Formula, Space group, measured, Functional, Remark, Theoretical band gap [eV]
BaGa₂Sb₂O₇, R32, -, HSE06 hybrid DFT, -, 4.32
γ-tungsten oxide (W₁₈O₄₉), -, -, r2SCAN+U, -, 0.00
Ho5Pt2Te2, Cmcm, -, HSE06 hybrid DFT, 4f levels left out, 0.00
Li2Ni12Si7, P-6, -, r2SCAN meta-GGA, -, 0.00
Cu2CoO3, Pmmn, "Cu2CoO3 (Pmmn): band gap = 1.34 eV (nanostructure, diffuse reflectance)", r2SCAN meta-GGA, -, 0.79
W₁₁MoO₃₆, Pmmm, -, r2SCAN+U, -, 1.04
Pb₂Tm₆MnS₁₄, P3, -, HSE06 hybrid DFT, 4f levels left out, 1.21
Bi₄Te₃Se₃, R3m, -, HSE06 hybrid DFT, -, 0.68
lithium borocarbide, I4/mcm, -, HSE06 hybrid DFT, -, 1.34
PbHg2O4, C2/m, -, HSE06 hybrid DFT, -, 1.03
Cd₂ZnTe₂S, Cmc2₁, -, r2SCAN+rVV10, -, 1.50
chalcopyrite CuBSe₂, -, -, HSE06 hybrid DFT, -, 2.36
inverse spinel magnesium indium oxide, Imma, -, HSE06 hybrid DFT, -, 3.01
Y₂TeSe₂, Immm, -, HSE06 hybrid DFT, -, 2.21
Pr₆MoO₁₂, R3̄, -, HSE06 hybrid DFT, 4f levels left out, 3.51
TmPdGa, Pnma, -, r2SCAN meta-GGA, 4f levels left out, 0.00
YNiGe, Pnma, -, r2SCAN meta-GGA, -, 0.00
MgHg₂CdTe₄, I4̄2m, -, HSE06 hybrid DFT, -, 1.06
Mg₃Pt₁₂Sb, P4/mmm, -, r2SCAN meta-GGA, -, 0.00
Na4PbSi2Se6, C2, -, DD-r2SCANH with spin-orbit coupling, -, 2.79
AgCuAl2S4, I-4, -, HSE06 hybrid DFT, -, 2.97
Ga4GeAs2Te, I-42m, -, HSE06 hybrid DFT, -, 1.01
yttrium indium oxide, I2₁2₁2₁, "YInO3 (P63cm): band gap = 3.8 eV (powder, diffuse reflectance edge)", HSE06 hybrid DFT, -, 3.65
GeSi₇, P4̄3m, -, HSE06 hybrid DFT, -, 0.96